formula  space group  system  functional  remark  result  experimental value
rhombohedral MgCdSe₂  R3m, rhombohedral  +0.5% (101̄0) biaxial strain  r²SCAN  -  lowest optical phonon frequency at Γ (imaginary shown as negative) 45.36 cm-1; average ε_∞ 5.213; static refractive index n(0) averaged over directions 2.283  -
orthorhombic LiAuS₂  Pnnm, orthorhombic  -  mBJ  -  electron effective mass 0.84 mₑ  -
trigonal Mn₅Sb₃O₁₄  P31m, trigonal  -  PBE+U  -  atomic volume 15.1 Å³/atom  -
trigonal YLuO₃  P3̄m1, trigonal  +1% (0001) biaxial strain  PET-MAD-S 1.6 (machine-learned potential)  -  strain energy E_s 2.561 meV per atom; mean biaxial stress (tension positive) 3.051 GPa  -
brookite (titanium dioxide)  -  -0.5% uniaxial deformation along [010]  PBE  -  longest center-to-vertex distance in the Ti coordination polyhedron 2.093 Å; average lateral strain 0.172 %  -
rhombohedral MnTi₂HfO₆  R3, rhombohedral  -  LDA  doubtful: it includes the strain energy of another functional's geometry  formation enthalpy -3.12 eV per atom  -
trigonal PbSiCSn  P3m1, trigonal  -  PBE  -  density of states within about 0.4 eV of the Fermi energy 0.346 states/eV per atom  -
rhombohedral InGa₂AlO₆  R3, rhombohedral  R3 ordering, 46% unlike pairs  PBE0@PBE  -  computed energy band gap 4.43 eV  -
rhombohedral scandium oxide  R3̄c, rhombohedral  -  PBEsol  without LO-TO splitting  highest-frequency Γ mode without LO–TO splitting 638 cm-1  Sc2O3 (Ia-3): highest zone-centre phonon = 669 cm⁻¹ (powder, Raman)
CdCl2-type CoCl2  R-3m  -2.25% biaxial strain in the (0001) plane  r²SCAN  -  magnetization M 1.00 μB per atom  -
orthorhombic HfZrTi₂O₈  Pmm2, orthorhombic  +2.4% uniaxial deformation along [001]  PBEsol  without LO-TO splitting  highest-frequency Γ mode without LO–TO splitting 690 cm-1  -
monoclinic BaLuAl₄Ge₄  P2/m, monoclinic  -  SevenNet-0 (machine-learned potential)  -  bulk modulus B_0 56 GPa  -